DFT results

Compound  Space group  System  measured  Functional  Remark  Result
Cs4CuAg3Po4  I-42m  -  -  HSE06  doubtful: it includes the strain energy of another functional's geometry  energy of mixing ΔE_mix (reference states: CsAgPo and CsCuPo, both in space group P4/nmm) 4.837 meV/atom
Zn2BN2Cl  C2/c  -  -  PBEsol0  without LO-TO splitting  highest-frequency Γ mode without LO–TO splitting 1738 1/cm
CrAu5  Cmmm  -  -  r²SCAN  -  E_form -0.1 eV per atom
GaAl3BAs5  R3m  -  -  r²SCAN  -  average volume per atom 21 Å³ per atom
ordered GaTe0.5S0.5  P63mc  +2.4% biaxial strain in the (0001) plane, other dimensions held  -  MACE-MPA-0+D3(BJ) (machine-learned potential)  without LO-TO splitting  highest-frequency Γ mode without LO–TO splitting 273 1/cm
Ca2SnTe3  Immm  +1% uniaxial strain along [010]  -  r²SCAN  -  average volume per atom 33 Å³ per atom
Ca2N2S  C2/c  +1.6% uniaxial strain along [010], other dimensions held  -  TASK  -  density of states within about 0.2 eV of the Fermi energy 0.479 states/eV per atom
SrCu2P4  I4/mmm  -  -  LAK  doubtful: it includes the strain energy of another functional's geometry  E_form -0.4 eV per atom
SrCa2NAs  P4/mmm  -  -  PBEsol  -  isotropic shear modulus μ (Hill approximation) 50.01 GPa; Young's modulus E in the Hill approximation 117.6 GPa; elastic tensor component C11 140.8 GPa; elastic tensor component C12 28.38 GPa; elastic tensor component C13 17.23 GPa
FrTl2NbSe3S  Cm  -  -  PET-MAD-S 1.6 (machine-learned potential)  -  polycrystalline transverse sound velocity 0.999 km/s; Debye temperature derived from elastic moduli 102.8 K
SrLa2O2F4  I4/mmm  -  -  HSE06  -  average volume per atom 15 Å³ per atom
orthorhombic Ag3Sn  -  -  volume = 18.49 Å³/atom (diffraction)  HSE06  -  average volume per atom 19 Å³ per atom
karrooite (magnesium dititanate)  Cmcm  -  volume = 11.37 Å³/atom (diffraction)  rigid-ion Morse (force field)  -  average volume per atom 12 Å³ per atom
ordered ScSb0.2As0.8  Immm  -  -  optB86b-vdW  -  density of states within about 0.2 eV of the Fermi energy 0.159 states/eV per atom
TiOs2Ge  Fm-3m  -  -  rSCAN  -  density of states within about 0.2 eV of the Fermi energy 0.021 states/eV per atom
PbMgZn2Se2Te2  Cm  on the lattice of PbZn2CdSe2Te2  -  r²SCAN  doubtful: this method may have relaxed the cell to another structure than the given one; without LO-TO splitting  highest-frequency Γ mode without LO–TO splitting 296 1/cm
NiAs-type PtSn  P63/mmc  -1.5% biaxial strain in the (0001) plane  unstrained PtSn (P63/mmc): volume = 19.81 Å³/atom (diffraction)  HSE06  -  average volume per atom 20 Å³ per atom
Cs2K2AgAuSb2  P-1  -  -  r²SCAN+D3(BJ)-ATM  doubtful: it includes the strain energy of another functional's geometry  energy of mixing ΔE_mix (reference states: CsKAgSb and CsKAuSb, both in space group P21/m) -0.479 meV/atom
Pt3Ga  Pm-3m  on the lattice of Pt3Sn  -  HSE06  -  density of states within about 0.2 eV of the Fermi energy 0.636 states/eV per atom; average vF 3.887 10⁵ m/s
RuWCN  Amm2  -  -  SevenNet-0 (machine-learned potential)  -  E_form 0.2 eV per atom
Ba2Li3Ge  R-3m  -  -  PBEsol  -  crystallographic density Dx 3.767 g cm⁻³; average nearest-neighbor distance ⟨dNN⟩ 3.214 Å; lattice parameter a 6.105 Å; unit cell dimension c 15.08 Å; avg. NN distance at the Li site (6 neighbors) 3.058 Å
ordered CaS0.5Se0.5  P4/mmm  -0.75% biaxial strain in the (001) plane  -  r²SCAN  -  computed direct band gap 2.621 eV
ZnSiN2  I-42d  at 3 GPa  -  PBEsol  -  average volume per atom 10 Å³ per atom
RbClF2  R-3m  -  -  MN12-SX  -  computed band-gap energy 5.6 eV